First-principles data

crystal	symmetry	system	functional	theoretical VBM–CBM gap [eV]	lab value
GdSb17As6TeS35	P1	-	DFT-HSE06	1.8	-
Sr₃MoO₆	P1, No. 1	-	DFT-HSE06	3.7	-
Mg₅Ga₂Se₈	P2, No. 3	-	DFT-HSE06	2.6	-
PdGeTe₃	R3̄m, No. 166	NM calculation	r2SCAN+rVV10	0.0	-
orthorhombic antiperovskite Ca₃GeO	Pnma, No. 62	-	DD-RSH-CAM with spin-orbit coupling	0.6	Ca3GeO (Imma): optical gap = 0.8 eV (from a Tauc plot for a direct gap, at room temperature, by diffuse reflectance, on a pressed powder)
LaSc(BO₃)₂	P2₁, No. 4	-	DFT-HSE06	6.3	-
Al₂TaSbO₈	Imm2, No. 44	-	DFT-HSE06	4.3	-
Nb₃Mo₃Tc	Pnma, No. 62	-	DFT-r2SCAN	0.0	-
AlV₄S₈	R3m, No. 160	-	DFT-r2SCAN	0.3	-
Cs3LuH6	C2/m	-	DFT-HSE06	3.8	-
Ba₇SrPb₆Ti₂O₂₄	Cm, No. 8	-	DFT-HSE06	1.5	-
Hf₄Zr₃SbO₁₆	P1, No. 1	-	DFT-HSE06	2.6	-